Simulation summary

DFT-HSE06 run on MgPt6Pd (space group Fm-3m) finished: bulk modulus = 229 GPa
DFT-PBEsol run on AgBiO2 (space group R-3m) (remark: without LO-TO splitting) finished: top optical phonon = 550 cm-1
DFT-PBEsol run on C4Si3Ti (space group R3m) finished: bulk modulus = 205 GPa
DFT-PBEsol run on PdPtSi4 (space group P4/mmm) finished: density of states within about 0.2 eV of the Fermi level = 0.309 states/eV per atom
N12 run on ordered In0.8Ga0.2P0.6As0.4 (space group R3m), under uniaxial strain of -1.5% in the [11-20] direction finished: volume = 25 Å³/atom
WC run on L12 Ti3Al (space group Pm-3m) (remark: doubtful) finished: mean Fermi velocity = 1.698 10⁵ m/s
DFT-r2SCAN run on Ta5Cr (space group P4/mmm) finished: lowest optical phonon at the zone centre (negative if imaginary) = 40.91 cm⁻¹
DFT-HSE06 run on Nb3Ni (space group Pm-3n) (remark: doubtful: it includes the strain energy of another functional's geometry) finished: energy of formation = -0.1 eV/atom
DFT-HSE06 run on ordered PbSe0.5Te0.5 (space group P4/nmm), (001) plane strained biaxially by +0.8% finished: theoretical smallest direct gap = 0.868 eV, energy relative to the unstrained cell = 1.575 meV/atom, mean in-plane stress, positive in tension = 0.964 GPa; vs experiment: unstrained PbSe0.5Te0.5 (alloy, Fm-3m): band gap = 0.3 eV (300 K, optical gap)
DFT (LDA) run on Cu2LiSe4V (space group P-42m) finished: volume = 22 Å³/atom
DFT-PBEsol run on AlGa5PSb5 (space group P3m1) finished: energy of formation = -0.1 eV/atom
revTPSS run on orthorhombic chromium monoboride finished: theoretical band gap = 0.0 eV; vs experiment: band gap = 0 eV (orthorhombic, Bf type, metallic, no gap)